compound, symmetry, case, method, computed bandgap energy [eV], experimental value
tetragonal rutile tin dioxide (001) surface, -, 4.8 Å thin film, DFT-LDA, 0.33, "bulk SnO2 (rutile, P42/mnm): band gap = 3.8 eV (powder, UV-vis-NIR diffuse reflectance)"
InAu2BiSb2, R3m, "(11-20) surface, 7.0 Å film", DFT (PBE), 0.00, -
cadmium telluride (110) surface, -, 7.0 Å thin film, DFT-LDA, 1.31, "bulk CdTe (zinc blende, F-43m): band gap = 1.47 eV (298 K)"
niobium diarsenide (100) surface, C2/m, 8.2 Å thin film, DFT (PBE), 0.00, "bulk NbAs2 (C2/m): band gap = 0 eV (a metal, no gap)"
InGaSSe, R3m, "sheet, 3 layers", PBE+D3(BJ), 0.95, -
M'-YTaO4, P2/c, "(010) surface, 16.3 Å film", DFT (PBEsol), 4.11, "YTaO4 (P2/c): optical gap = 5.1 eV (at an unstated temperature, from absorption and luminescence, on a powder)"
Ni3PtGeSi3, Pm, -, DFT (PBE), 0.00, -
lonsdaleite (carbon), P6_3/mmc, -, PBE0@PBE, 5.05, "C (diamond, Fd-3m): band gap = 5.4 eV (300 K)"
ordered Ge0.5Si1.5CN4, Pm, -, HSE06@PBE, 3.27, -
PtNiSi2 (010) surface, Pmc2_1, 22.9 Å thin film, DFT (PBE), 0.00, -
AlBP2, P3m1, -, HSE06@PBE, 1.09, -
TaW, -, "(100) film, about 11 Å thick, with Ru for the outermost W", rev-vdW-DF2, 0.00, -
TeSe, C2, "(100) surface, 22.3 Å film", HSE06@PBE, 0.71, "bulk Se0.5Te0.5 (alloy, P3121): optical gap = 0.75 eV (approximate, nominal composition, optical absorption)"
ordered GeSb2Se1.5Te2.5, Cm, -, HSE06@PBE, 0.65, -
ordered Sn0.5Si0.5C, I-42d, -, DFT (PBE), 1.31, -
InGa2As3, Cm, -, r2SCAN meta-GGA, 0.51, -
ordered Zr0.5Ti0.5Si, -, "thin (100)-oriented layer, ca. 7 Å thick, in the ordered crystal's own setting", DFT (PBEsol), 0.00, -
SnSeS, Imma, "(110) surface, 8.0 Å film", DFT (PBEsol), 0.67, "SnSeS (alloy, P-3m1): band gap = 1.59 eV (nanostructure, diffuse reflectance)"
ordered Ba0.8Sr0.2, I4/m, -, DFT (PBEsol), 0.00, -
monoclinic hafnium oxide, P2_1/c, -, optB88-vdW, 4.13, band gap = 5.7 eV (monoclinic)
ordered Sb2Se2.5S0.5, Pmn2_1, -, HSE06@PBE, 1.24, -
BiSeCl, Pnma, -, HSE06@PBE, 2.32, -
In2AlPAs2, Cm, -, HSE06@PBE, 1.56, -
MgZnCdO3, Cm, -, r2SCAN meta-GGA, 1.26, -